Simulation summary

Si-III (+1.2% [001] uniaxial strain) was studied in GFN1-xTB (tight binding), where its average volume per atom equals 20 Å3/atom. In the lab, unstrained Si (Ia-3) shows a volume of 18.26 Å³/atom (diffraction).
AgIn (R-3m) was studied in DFT (PBEsol), where its average volume per atom equals 20 Å3/atom.
InGa₃Al₂As₂Sb₄ (P1) (-1% [010] uniaxial strain) was studied in DFT (PBEsol), where its average volume per atom equals 27 Å3/atom.
Pd2AlPb (P21/c) was studied in HSE06 hybrid DFT, where its average volume per atom equals 18 Å3/atom.
Within PET-OMat-S (machine-learned potential), Mg₂CuFeO₃Se (P4/nmm) is found to have an average volume per atom of 14 Å3/atom.
LiIrSi₂O₆ (R3) was studied in SOGGA, where its average volume per atom equals 9 Å3/atom.
Within DFT-LDA, AgCdSbS₄ (I-4) is found to have an average volume per atom of 24 Å3/atom.
Within MACE-MPA-0 (machine-learned potential), Nb₂AgCo₃ (R-3m) is found to have an average volume per atom of 14 Å3/atom.